Computed values

4H-SiC [P63mc], started as P63mc | PBEsol | min. optical phonon freq. at Γ (imag. as negative): 188.4 1/cm | direction-averaged optical dielectric constant: 7.196 | direction-averaged n(0): 2.683 | birefringence n∥ − n⊥ relative to the optic axis: 0.058; vs expt.: electronic permittivity 6.78 (4H, along c), refractive index 2.7 (4H); SiC (4-layer polytype, P63mc): size of the birefringence 0.0543 (doped, at 584 nm, interference fringes in a prism)
SnSc2YC [P4/mmm, No. 123] | PBEsol | min. optical phonon freq. at Γ (imag. as negative): 100.7 1/cm
Ga2AgBa [Cmcm, No. 63] | PET-OMAD-S (machine-learned potential) | min. optical phonon freq. at Γ (imag. as negative): 47.22 1/cm
AlW6Ta [R-3m, No. 166] | HSE06 | min. optical phonon freq. at Γ (imag. as negative): 113.6 1/cm
Ti2Rh2In [P4/mbm] | MACE-MPA-0 (machine-learned potential) | min. optical phonon freq. at Γ (imag. as negative): 73.77 1/cm
Ru3Hf5 [P4/mmm, No. 123] | HSE06 | min. optical phonon freq. at Γ (imag. as negative): 52.00 1/cm
CuAgPb2S2F2 [P-4m2, No. 115] | PBEsol | min. optical phonon freq. at Γ (imag. as negative): -70.15 1/cm | photon energy at which the absorption coefficient reaches 10 μm⁻¹: 1.596 eV | R(589 nm): 28.14 % | real refractive index (589 nm): 3.050 | k (589 nm): 0.758 | real refractive index (193 nm): 2.066
InCd3 [Pm-3m, No. 221] | WC | min. optical phonon freq. at Γ (imag. as negative): 64.35 1/cm
Ga2Ba3Ge2 [Immm, No. 71] | MACE-MPA-0 (machine-learned potential) | min. optical phonon freq. at Γ (imag. as negative): 45.20 1/cm
AlKSTe [I212121, No. 24] | PET-OMat-S (machine-learned potential) | min. optical phonon freq. at Γ (imag. as negative): 50.83 1/cm
NbIn3O7 [C2221, No. 20] | MACE-MPA-0 (machine-learned potential) | min. optical phonon freq. at Γ (imag. as negative): -89.61 1/cm
Bi2RaO6 [P-31m, No. 162] | PET-MAD-S 1.6 (machine-learned potential) | min. optical phonon freq. at Γ (imag. as negative): 83.25 1/cm
Ni5Rh4Ru [P3m1, No. 156] | PET-OMat-S (machine-learned potential) | min. optical phonon freq. at Γ (imag. as negative): 38.87 1/cm
Ge2Te2Se [Cmc21, No. 36] | SevenNet-l3i5 (machine-learned potential) (remark: doubtful: it relaxed to a cell whose proportions differ from the given one's by over 8%) | min. optical phonon freq. at Γ (imag. as negative): 26.10 1/cm
hunchunite (PbAu2), (001)-plane biaxial strain: -1.5%, cell clamped out of plane | r2SCAN | min. optical phonon freq. at Γ (imag. as negative): -30.14 1/cm
Pt3Te2 [R32, No. 155] | PET-OMat-S (machine-learned potential) | min. optical phonon freq. at Γ (imag. as negative): 82.89 1/cm
In5RuSc [P4/mmm, No. 123] | PET-OMat-S (machine-learned potential) | min. optical phonon freq. at Γ (imag. as negative): 71.96 1/cm
Li9BiSb2 [Immm], -0.75% biaxial strain in the (001) plane | PBEsol | min. optical phonon freq. at Γ (imag. as negative): 45.46 1/cm
AgKCl3 [C2/c, No. 15] | PBEsol | min. optical phonon freq. at Γ (imag. as negative): 42.66 1/cm | real refractive index (589 nm): 1.416 | k (589 nm): 0.680 | real refractive index (193 nm): 2.027 | k (193 nm): 0.454
Al5Cu4Ru [C2/m, No. 12] | PBEsol | min. optical phonon freq. at Γ (imag. as negative): 77.04 1/cm
Mn5C3 [I4/mcm, No. 140] | MACE-MPA-0 (machine-learned potential) (remark: doubtful: it relaxed to a cell whose proportions differ from the given one's by over 8%) | min. optical phonon freq. at Γ (imag. as negative): 73.11 1/cm
PbTl2Se3 [C2/m, No. 12] | PET-OMAD-S (machine-learned potential) | min. optical phonon freq. at Γ (imag. as negative): 24.70 1/cm
HfPdCo [I4mm] | PET-OMat-S (machine-learned potential) | min. optical phonon freq. at Γ (imag. as negative): 116.6 1/cm
Ba3PbSn2O9 [P-3m1] | MACE-MPA-0 (machine-learned potential) | min. optical phonon freq. at Γ (imag. as negative): 33.59 1/cm
CdIr7 [Fm-3m, No. 225] | HSE06 | min. optical phonon freq. at Γ (imag. as negative): 74.18 1/cm
Pb6IrO [P-31m] | SevenNet-l3i5 (machine-learned potential) | min. optical phonon freq. at Γ (imag. as negative): -52.21 1/cm
PtY4Te3 [Cmmm, No. 65] | SevenNet-l3i5 (machine-learned potential) | min. optical phonon freq. at Γ (imag. as negative): 48.07 1/cm
Au7Mo [P-6m2, No. 187] | EAM (force field) | min. optical phonon freq. at Γ (imag. as negative): 48.20 1/cm
Hg5Cd2S4Se3 [R3m, No. 160] | PET-OMat-S (machine-learned potential) | min. optical phonon freq. at Γ (imag. as negative): 15.13 1/cm
SnAuBa [P-6m2, No. 187] | PBEsol | min. optical phonon freq. at Γ (imag. as negative): 74.30 1/cm
K2ZrTaS6 [Fm-3m] | MACE-MPA-0 (machine-learned potential) | min. optical phonon freq. at Γ (imag. as negative): -57.49 1/cm
Cs2SnF6 (cesium hexafluorostannate) [Fm-3m, No. 225] | r2SCAN (remark: doubtful: two programs disagree under PBEsol) | min. optical phonon freq. at Γ (imag. as negative): 53.35 1/cm